compound & symmetry & case & method & remark & result & observed \\
\hline
SrCaSn2O6 & P4/mmm & - & SevenNet-0 (machine-learned potential) & - & bulk modulus 143 GPa & - \\
Al1 In3 N3 Sb1 & No. 160 & - & MACE-MPA-0 (machine-learned potential) & - & lowest optical phonon at the zone centre (negative if imaginary) 79.00 cm⁻¹ & - \\
rock salt lithium chloride & - & +3% (111) biaxial strain, out-of-plane dimension fixed & LDA & without LO-TO splitting & highest zone-center phonon frequency 189 cm⁻¹ & LiCl (Fm-3m): highest zone-centre phonon = 201 cm⁻¹ (film, far-infrared transmission) \\
Mo2 S1 Se2 Te5 W2 & No. 8 & - & r²SCAN+rVV10 & - & lattice constant a 28.27 Å; lattice constant b 3.432 Å; lattice constant c 5.937 Å; density 8.180 g/cm³; mean distance to the nearest neighbour 2.581 Å; β of the conventional cell 102.0 ° & - \\
B5 Ga1 N4 P2 & No. 38 & 0.5 GPa & GFN1-xTB (tight binding) & - & volume 12.4 Å³ per atom & - \\
C2 Ca3 Cd2 Hf3 & No. 115 & +3% (001) biaxial strain, out-of-plane dimension fixed & CHGNet 0.3.0 (machine-learned potential) & - & energy relative to the unstrained cell 19.62 meV/atom; mean in-plane stress, positive in tension 4.706 GPa & - \\
lonsdaleite (carbon) & - & 6 GPa & PBEsol & - & volume 5.6 Å³ per atom & C (P63/mmc) at ambient pressure: volume = 5.56 Å³/atom (diffraction) \\
S2 Se1 Zn3 & No. 156 & 6 GPa & PBEsol & - & computed smallest direct gap 1.769 eV & - \\
NiFe7N2 & P4/mmm & - & PBE & - & net magnetic moment 1.79 μB per atom & - \\
O6 Pb1 Ru2 Sn1 & No. 123 & 2 GPa & PBEsol & - & computed band gap 0.00 eV & - \\
Cu1 In1 S1 Se1 & No. 24 & biaxial ε$_{∥}$ = -1.5%, (001) plane & MACE-MPA-0 (machine-learned potential) & - & energy relative to the unstrained cell 1.910 meV/atom; mean in-plane stress, positive in tension -0.867 GPa & - \\
BST50 & No. 44 & - & PBE0 & - & computed band gap 4.32 eV & Ba0.5Sr0.5TiO3 (alloy, Pm-3m): optical gap = 3.05 eV (film, spin-coated at 5500 rpm on Si(100), annealed 850 C, reflectance Tauc plot) \\
Ba3 O9 Pb2 Ta1 & No. 123 & at the lattice parameters of Ba$_{3}$TaTi$_{2}$O$_{9}$ & PBE & - & computed band gap 0.00 eV & - \\
Ga2 Ir1 & No. 123 & - & LDA & - & computed band gap 0.00 eV & - \\
Mo2 N3 Ta1 & No. 164 & 1.5 GPa & RPBE & - & volume 10.5 Å³ per atom & - \\
Cu2 Hf1 Sb4 Sr1 & No. 99 & - & PET-MAD-S 1.6 (machine-learned potential) & - & elastic constant C11 102.2 GPa; elastic constant C12 51.99 GPa; elastic constant C13 46.68 GPa; elastic constant C33 70.79 GPa; elastic constant C44 -19.01 GPa & - \\
Nb1 Si6 V2 & No. 21 & 4 GPa & PBEsol & - & density of states within about 0.2 eV of the Fermi level 0.484 states/eV per atom & - \\
scandium tantalate & No. 7 & 12 GPa & PBEsol & without LO-TO splitting & highest zone-center phonon frequency 817 cm⁻¹ & - \\
N3 Ti1 V1 Zr1 & No. 156 & [11$\bar{2}$0], [0001] shear strain component = +4.5% & PBEsol & - & density of states within about 0.2 eV of the Fermi level 0.504 states/eV per atom; energy relative to the unstrained cell 13.19 meV/atom; shear stress 9.602 GPa & - \\
S1 Se1 Sn2 & No. 123 & uniaxially strained by -1.6% along [100] & SevenNet-0 (machine-learned potential) & - & energy relative to the unstrained cell 0.769 meV/atom; uniaxial stress, positive in tension -0.573 GPa & - \\
Cd1 Eu1 P2 Zn1 & No. 156 & biaxial ε$_{∥}$ = -3%, (11$\bar{2}$0) plane & PBEsol & - & largest spin moment on one atom 6.535 μB; energy relative to the unstrained cell 16.20 meV/atom; mean in-plane stress, positive in tension -4.266 GPa & - \\
Fe6GaSn & P4/mmm & +2.25% shear strain between [100] and [001] & PBEsol & - & net magnetic moment 1.68 μB per atom & - \\
Bi8Se3P & P3m1 & - & PBE+D3(BJ) & - & density of states within about 0.4 eV of the Fermi level 0.513 states/eV per atom & - \\
Ba2BiTaO6 & Amm2 & started as Amm2 & MACE-MPA-0+D3(BJ) (machine-learned potential) & - & lowest optical phonon at the zone centre (negative if imaginary) 26.56 cm⁻¹ & - \\
CaF2-type cobalt disilicide & - & uniaxially strained by +2% along [111] & PET-OMat-S (machine-learned potential) & without LO-TO splitting & highest zone-center phonon frequency 341 cm⁻¹ & - \\
Al1 In3 N4 & No. 156 & - & PBEsol & - & elastic constant C33 273.8 GPa; elastic constant C44 52.25 GPa; Poisson's ratio (Hill average) 0.318; Vickers hardness (empirical estimate) 9.230 GPa; longitudinal speed of sound in a polycrystal 6.058 km/s; transverse speed of sound in a polycrystal 3.127 km/s & - \\
N4 Ti3 Y1 & No. 221 & - & GFN1-xTB (tight binding) & - & shear modulus (Hill average) 123.9 GPa; Young's modulus (Hill average) 304.5 GPa; elastic constant C11 388.0 GPa; elastic constant C12 86.94 GPa; elastic constant C44 108.8 GPa & - \\
cubic perovskite barium titanate & - & uniaxial ε_[001] = +2%, ε$_{⊥}$ = 0 & PBE & - & energy relative to the unstrained cell 4.081 meV/atom; uniaxial stress, positive in tension 5.003 GPa & - \\
cassiterite (tin dioxide) & - & biaxial ε$_{∥}$ = +1%, (001) plane & rigid-ion Morse (force field) & - & volume 12.1 Å³ per atom & unstrained SnO2 (P42/mnm): volume = 11.91 Å³/atom (diffraction) \\
Nb3 W3 Zn4 & No. 38 & biaxial ε$_{∥}$ = -1.2%, (010) plane & PET-OMat-S (machine-learned potential) & - & volume 15.7 Å³ per atom & - \\
thortveitite-type indium germanate & - & 6 GPa & PBE & - & mean electron effective mass 0.24 electron masses & - \\
spinel CdY$_{2}$Se$_{4}$ & No. 227 & - & r2SCAN & - & volume 28.9 Å³ per atom & - \\